Simulation summary

| formula | symmetry | system | functional | volume [Å³/atom] | experiment |
|---|---|---|---|---|---|
| ScIrGe | Ima2 | - | r2SCAN | 16.3 | - |
| GeBrCl | Pm | - | optB86b-vdW | 27.9 | - |
| YbNiZn | P-62m | - | PBE | 17.8 | - |
| YIrP | P63/mmc | - | PBE | 19.1 | - |
| LiNbOF4 | C2 | - | r2SCAN | 13.4 | - |
| Mg2NbB4 | Immm | - | r2SCAN | 10.6 | - |
| CaCuP | P63/mmc | - | r2SCAN+rVV10 | 18.1 | - |
| Pt2H | Cm | no spin | r2SCAN+rVV10 | 11.9 | - |
| rock-salt CaTe | - | - | r2SCAN+rVV10 | 32.0 | volume = 31.93 Å³/atom (diffraction) |
| RbSbB6O12 | P2_13 | - | r2SCAN+rVV10 | 12.4 | - |
| Nb3CS2 | R-3m | - | r2SCAN | 14.4 | - |
| LiYS2 | I4_1/amd | - | r2SCAN | 20.6 | - |
| CaIn2Sn | P4/mmm | - | r2SCAN | 26.1 | - |
| ordered In0.25Ga0.75As0.25P0.75 | Amm2 | - | r2SCAN+rVV10 | 22.0 | - |
| CsTlH | R-3m | - | HSE06 | 33.3 | - |
| CuBeGaTe3 | C222_1 | - | HSE06 | 25.8 | - |
| Bi2Te3-type In2Te3 | R-3m | - | rev-vdW-DF2 | 30.8 | In2Te3 (F-43m): volume = 35.18 Å³/atom (diffraction) |
| LuPd2Cd | P4/mmm | - | r2SCAN | 18.3 | - |
| ZrCl4 | Pca2_1 | - | r2SCAN+rVV10 | 27.1 | ZrCl4 (P2/c): volume = 27.82 Å³/atom (diffraction) |
| RbAlSn | P4/nmm | - | r2SCAN | 32.3 | - |
| NaLi4InO4 | P2/c | - | r2SCAN+rVV10 | 9.5 | - |
| KRhGeO4 | Pnma | - | r2SCAN | 13.9 | - |
| Pt2InSb | P-3m1 | - | r2SCAN | 20.5 | - |
| Cs2Pb2Si3O9 | R3 | - | r2SCAN | 20.1 | - |